crystal  symmetry  experiment  theory  result
RbBe2(BO3)F2  R32, no. 155  optical gap = 7.75 eV (UV absorption edge)  r²SCAN  r2SCAN gap without the coupling 6.76 eV
Nb3Se4S2  P3m1  -  r2SCAN+rVV10  resistivity times mean free path along worst axis 130 ×10⁻¹⁶ Ω m²; spin polarisation of current 32 %
AuTi2S4 (gold titanium sulfide)  Fd-3m, no. 227  -  HSE06  sizes of the largest moments within atomic spheres (Ti) 0.72 μB
Ra4Ni3CoS8  Amm2  -  r²SCAN  mean Bader basin volume (Ra) 29.4 Å³; mean Bader basin volume (Ni) 11.6 Å³; mean Bader basin volume (Co) 11.7 Å³; mean Bader basin volume (S) 27.4 Å³